DFT results

[r2SCAN] hexagonal ThIr3B2 [P6/mmm, hexagonal]: calculated density = 16.48 g/cm³, E_compound − E_competing phases = 19 meV/atom, cohesive energy (E_coh) = 7.33 eV/atom, Fermi-level density of states = 0.36 per eV per atom
[r2SCAN] cubic ErYRh2 [Fm-3m, cubic]: formation energy = -0.9 eV/atom
[our DFT code (PBE, five facets)] RuAl (B2) phase at Al richness 0.8: area fraction of {100} facets = 91.2 %, average work function = 3.22 eV, average surface stress σs = -1.76 N/m
[r2SCAN] BaHfSi3O9 [P-6c2]: V/N = 14 A^3/atom; vs expt.: volume = 14.20 Å³/atom (diffraction)
[PBEsol] mixed Br/Cl-terminated 3C-SiC(111) (Si face, Br:Cl = 2:1, ε = −2.5%) (remark: counted from the hydrogen-terminated face): surface stress change Δτ = -9.76 N/m
[HSE06+D3] hexagonal ThZnAsN [P63mc, hexagonal]: computed direct gap Eg^dir = 1.58 eV, calculated density = 8.73 g/cm³, E_compound − E_competing phases = 71 meV/atom
[GW (G0W0@r2SCAN)] monoclinic GaAlO3 [C2/m, monoclinic], start: r²SCAN: computed energy gap = 6.2 eV; vs expt.: GaAlO3 (alloy, R-3c): band gap = 6.45 eV (film, XPS energy-loss onset)
[r2SCAN+rVV10] hexagonal YAuSn [P63mc, hexagonal]: calculated density = 9.66 g/cm³, E_compound − E_competing phases = 38 meV/atom, cohesive energy (E_coh) = 4.80 eV/atom, Fermi-level density of states = 0.12 per eV per atom
[r2SCAN+rVV10] tetragonal TlCl2 [I41/a, tetragonal]: V/N = 31 A^3/atom
[r2SCAN] tetragonal NaSiBO4 [I-4, tetragonal]: computed direct gap Eg^dir = 6.67 eV
[r2SCAN] triclinic LiAu(IO3)4 [P-1, triclinic]: net magnetic moment μ = 0.0 Bohr magnetons per atom
[rev-vdW-DF2] TiGeO3 [R-3]: V/N = 14 A^3/atom
[HSE06] monoclinic Ba2Sb2O5 [P21/c, monoclinic]: computed direct gap Eg^dir = 2.62 eV
[B3LYP-D3(BJ)] B(C(F)(F)C(F)(F)F)Cl2 molecule at a temperature of 100 °C: E_saddle (oxide) = 0.12 eV, ΔE_rxn on oxide = -0.77 eV
[r2SCAN] cubic sulfate of potash magnesia [P213, cubic]: V/N = 13 A^3/atom; vs expt.: volume = 12.84 Å³/atom (diffraction)
[VASP (RPBE)] Os(0001) (T = 250 °C, p = 100 Pa): lowest exchange energy Eex with the second layer = 0.00 eV, activation barrier for the O + H reaction = 1.48 eV, activation energy for OH + H = 0.95 eV, log10(time to clean [s]) = 2.86
[r2SCAN] monoclinic TaWSi4 [C2/m, monoclinic]: formation energy = -0.3 eV/atom
[r2SCAN] hexagonal NdNiSb [P63mc, hexagonal] (remark: 4f moments left out): net magnetic moment μ = 0.0 Bohr magnetons per atom
[r2SCAN+rVV10] orthorhombic thorium ditelluride(0 1 3) surface [Immm, orthorhombic]: work function φ = 5.1 eV
[PBE] tetragonal thorium disilicide(1 0 5) surface [I41/amd, tetragonal]: work function φ = 3.6 eV
[our DFT code (PBE)] Cu Σ5(210) with Ag: ideal work of adhesion = 2.21 J m-2, GB segregation energy = -0.535 eV per solute, embrittling potency = 0.169 eV per solute, segregation energy ΔE_seg for the least favourably bound solute atom = -0.535 eV
[our DFT code (PBEsol)] Si defect model 819060 (atoms added: 2 B and 1 N, atoms removed: 2 Si, net charge: −1): energy referenced to the starting point = -0.37 eV
[r2SCAN] NdThP3Se [P21/m], (001) surface (remark: 4f levels left out): ionization potential (IP) = 5.4 eV
[r2SCAN] β-Pd2As: calculated density = 10.19 g/cm³, E_compound − E_competing phases = 14 meV/atom, cohesive energy (E_coh) = 4.05 eV/atom, Fermi-level density of states = 0.54 per eV per atom; vs expt.: density = 10.33 g/cm³ (β, Fe2P type (C22), directly measured density)